Simulation summary

FrAgS(100) (space group Cmcm, No. 63), 10.7 Å film | HSE | theoretical VBM–CBM gap 2.61 eV
Zr3Pd2Al(110) (space group P4/mmm, No. 123), 8.5 Å film | HSE | theoretical VBM–CBM gap 0.00 eV
SbSeO (space group C2, No. 5), freestanding sheet, 4 layers | HSE06+D3(BJ) | theoretical VBM–CBM gap 1.76 eV
NiSe (space group R-3m) | OFR2 | theoretical VBM–CBM gap 0.00 eV
ScAu8Ga2(001) (space group C2/m, No. 12), 6.5 Å film | GGA-PBEsol | theoretical VBM–CBM gap 0.00 eV
Ba2HgP2 (space group Cmc21, No. 36) | GGA-PBEsol | theoretical VBM–CBM gap 0.36 eV
HfCu4Zn4 (space group I4/mmm, No. 139) | r2SCAN+rVV10+SOC | theoretical VBM–CBM gap 0.00 eV
Ta3NbCr3 (space group P-6m2, No. 187) | HISS | theoretical VBM–CBM gap 0.00 eV
Cs2NH5(010) (space group Cm, No. 8), 10.9 Å film | sX-LDA | theoretical VBM–CBM gap 2.82 eV
Sr2P (space group R-3m, No. 166) | r2SCAN-L | theoretical VBM–CBM gap 0.00 eV
Rb2HgGeSe4(100) (space group I-4, No. 82), 15.5 Å film | GGA-PBEsol | theoretical VBM–CBM gap 1.36 eV
Ta6Cr5Mn (space group Immm, No. 71) | r²SCAN | theoretical VBM–CBM gap 0.00 eV
Cu5Au3In (space group Imm2, No. 44) | HISS | theoretical VBM–CBM gap 0.00 eV
Ga5PAs4 (space group I-4m2), (100) surface, 7.9 Å film | HSE12s | theoretical VBM–CBM gap 1.68 eV [experiment: bulk Ga5PAs4 (alloy, F-43m): band gap = 1.62 eV (300 K)]
BaPd2Sb2(100) (space group P4/nmm, No. 129), 4.7 Å film | HSE | theoretical VBM–CBM gap 0.00 eV
Ti3Au3Zn3Al2Ga (space group P-1, No. 2) | r²SCAN | theoretical VBM–CBM gap 0.00 eV
Hf3C2N(10-10) (space group P-3m1, No. 164), 8.4 Å film | HSE | theoretical VBM–CBM gap 0.00 eV
Hf2Sn3S9Se (space group Cm, No. 8), freestanding sheet, 2 layers | HSEsol | theoretical VBM–CBM gap 1.68 eV
ThSe2Cl2 (space group C2/m), sheet, 3 layers | HSE12 | theoretical VBM–CBM gap 2.49 eV
SnSTe(110) (space group Imma, No. 74), 8.3 Å film | HSE | theoretical VBM–CBM gap 0.79 eV
YNiZn3(010) (space group P21/m, No. 11), 6.0 Å film | HSE | theoretical VBM–CBM gap 0.00 eV
LiBaAlF6(11-20) (space group P312, No. 149), 10.3 Å film | HSE | theoretical VBM–CBM gap 8.03 eV
Rb4Au2O(010) (space group C2/m, No. 12), 10.8 Å film | HSE | theoretical VBM–CBM gap 1.62 eV
Pt2Cu3Al2(11-20) (space group R3m, No. 160), 4.1 Å film | HSE | theoretical VBM–CBM gap 0.00 eV
Zr2MoW3O16 (space group P1, No. 1) | r²SCAN | theoretical VBM–CBM gap 3.50 eV
VPd2 (space group C2/m, No. 12) | HSE | theoretical VBM–CBM gap 0.00 eV
ZrNbMn4 (space group P-3m1, No. 164) | HSE | theoretical VBM–CBM gap 0.00 eV
KBa2BiO5 (space group Immm) | r²SCAN | theoretical VBM–CBM gap 2.02 eV
PbSnSe2(11-20) (space group R-3m, No. 166), 10.6 Å film | HSE | theoretical VBM–CBM gap 0.00 eV
Ga6PAs5 (space group C2, No. 5) | DFT-LDA | theoretical VBM–CBM gap 0.39 eV
SrMgPd2 (space group R-3m), (11-20) surface, 9.0 Å film | HSE | theoretical VBM–CBM gap 0.00 eV
HfIrCoIn(110) (space group F-43m, No. 216), 4.5 Å film | r²SCAN | theoretical VBM–CBM gap 0.00 eV